DFT results

compound & symmetry & system & theory & result & lab value \\
\hline
Ir1 Sr1 Zn2 & R3m & (0001)-plane biaxial strain: -4.5% & DFT (r2SCAN) & a 4.160 Å; c lattice constant 16.68 Å; theoretical density 8.183 g cm⁻³; average nearest-neighbor distance ⟨d$_{NN}$⟩ 2.648 Å; shortest Sr–X distance (X in the first shell) 3.221 Å; longest Sr bond length in the first coordination shell 3.352 Å & - \\
Cd1 Mg1 O7 Zn5 & R3m & - & hybrid DFT (HSE06) & a 3.269 Å; c lattice constant 56.64 Å; theoretical density 5.472 g cm⁻³; average nearest-neighbor distance ⟨d$_{NN}$⟩ 1.982 Å & - \\
In1 Sr4 Zn1 & P4/mmm & - & DFT (r2SCAN) & a 4.030 Å; c lattice constant 14.50 Å; theoretical density 3.743 g cm⁻³; average nearest-neighbor distance ⟨d$_{NN}$⟩ 3.433 Å & - \\
Ba4 Ge1 S4 Se4 Si1 & Pm & -0.75% uniaxial strain parallel to [010] & DFT (r2SCAN) & a 6.994 Å; b 6.828 Å; c lattice constant 9.060 Å; theoretical density 4.431 g cm⁻³; average nearest-neighbor distance ⟨d$_{NN}$⟩ 2.503 Å; shortest Ba–X distance (X in the first shell) 3.185 Å & - \\
As1 Cu3 Se4 & P-43m & pressurized to 0.5 GPa & DFT (r2SCAN) & a 5.544 Å; theoretical density 5.667 g cm⁻³; average nearest-neighbor distance ⟨d$_{NN}$⟩ 2.389 Å & As1 Cu3 Se4 (sphalerite) at ambient pressure: density = 5.61 g/cm³ (experimental) \\
CuC$_{4}$N$_{2}$H$_{4}$Cl$_{2}$ & C2/m & pressurized to 6 GPa & r2SCAN+D3(BJ) & a 11.19 Å; b 6.699 Å; c lattice constant 3.399 Å; theoretical density 2.829 g cm⁻³; average nearest-neighbor distance ⟨d$_{NN}$⟩ 1.366 Å; shortest N–X distance (X in the first shell) 1.331 Å & CuC4N2H4Cl2 (C2/m): a = 11.971, b = 6.849, c = 3.701 Å (single crystal, single-crystal X-ray diffraction, on the paper's own axes) \\
15R-zinc monosulfide & - & +3.6% uniaxial strain parallel to [11-20] & DFT (r2SCAN) & a 3.800 Å; c lattice constant 46.49 Å; theoretical density 4.074 g cm⁻³; average nearest-neighbor distance ⟨d$_{NN}$⟩ 2.335 Å; shortest S–X distance (X in the first shell) 2.334 Å; longest S bond length in the first coordination shell 2.356 Å & unstrained ZnS (15R, R3m): a = 3.82, c = 46.8 Å (hexagonal axes); unstrained ZnS (β, hexagonal 6mm, P63mc): density = 4.1 g/cm³ (single crystal) \\
In2 Li1 Na1 Te4 & I-4 & - & DFT (r2SCAN) & a 6.808 Å; c lattice constant 12.46 Å; theoretical density 4.430 g cm⁻³; average nearest-neighbor distance ⟨d$_{NN}$⟩ 2.836 Å; shortest In–X distance (X in the first shell) 2.802 Å; longest In bond length in the first coordination shell 2.815 Å & - \\
Al1 Cu1 Ni1 Zr1 & P-6m2 & - & DFT (r2SCAN) & a 4.143 Å; c lattice constant 8.004 Å; theoretical density 6.713 g cm⁻³; average nearest-neighbor distance ⟨d$_{NN}$⟩ 2.523 Å & - \\
dimanganese nitride & P6$_{3}$/mmc & pressurized to 6 GPa & DFT (r2SCAN) & a 2.590 Å; c lattice constant 8.724 Å; theoretical density 8.120 g cm⁻³; average nearest-neighbor distance ⟨d$_{NN}$⟩ 1.937 Å; shortest N–X distance (X in the first shell) 1.937 Å; longest N bond length in the first coordination shell 1.937 Å & Mn2N (phase not stated) at ambient pressure: density = 6.51 g/cm³ (X-ray); Mn2N (ζ, hP3, P63/mmc) at ambient pressure: a = 2.83 Å \\
Ga3 In1 S2 Te2 & P3m1 & pressurized to 1.5 GPa & r2SCAN+D3(BJ) & a 3.855 Å; c lattice constant 15.97 Å; theoretical density 5.198 g cm⁻³; average nearest-neighbor distance ⟨d$_{NN}$⟩ 2.498 Å; shortest S–X distance (X in the first shell) 2.408 Å; longest S bond length in the first coordination shell 2.410 Å & - \\
MgAg2Al2 & C2/m & +1.2% biaxial strain in the (001) plane & DFT (r2SCAN) & a 13.41 Å; b 4.508 Å; c lattice constant 3.001 Å; theoretical density 5.562 g cm⁻³; average nearest-neighbor distance ⟨d$_{NN}$⟩ 2.738 Å; shortest Ag–X distance (X in the first shell) 2.674 Å & - \\
GeSi2 & Imma & -0.5% uniaxial strain along [010] & DFT (r2SCAN) & a 3.898 Å; b 11.63 Å; c lattice constant 5.518 Å; theoretical density 3.420 g cm⁻³; average nearest-neighbor distance ⟨d$_{NN}$⟩ 2.365 Å; shortest Ge–X distance (X in the first shell) 2.397 Å & - \\
InAl2As3 & Imm2 & at 4 GPa & DFT (r2SCAN) & a 4.037 Å; b 12.12 Å; c lattice constant 5.719 Å; theoretical density 4.671 g cm⁻³; average nearest-neighbor distance ⟨d$_{NN}$⟩ 2.439 Å; shortest As–X distance (X in the first shell) 2.409 Å & - \\
Hf1 Sn2 Te6 & P-3m1 & (0001)-plane biaxial strain: +2% & r2SCAN+D3(BJ) & a 4.144 Å; c lattice constant 19.77 Å; theoretical density 6.671 g cm⁻³; average nearest-neighbor distance ⟨d$_{NN}$⟩ 2.942 Å; shortest Te–X distance (X in the first shell) 2.916 Å; longest Te bond length in the first coordination shell 2.958 Å & - \\
Hf1 Pt2 Se5 Te1 & P3m1 & (0001)-plane biaxial strain: -0.8% & r2SCAN+D3(BJ) & a 3.746 Å; c lattice constant 17.44 Å; theoretical density 8.546 g cm⁻³; average nearest-neighbor distance ⟨d$_{NN}$⟩ 2.584 Å; shortest Hf–X distance (X in the first shell) 2.664 Å; longest Hf bond length in the first coordination shell 2.670 Å & - \\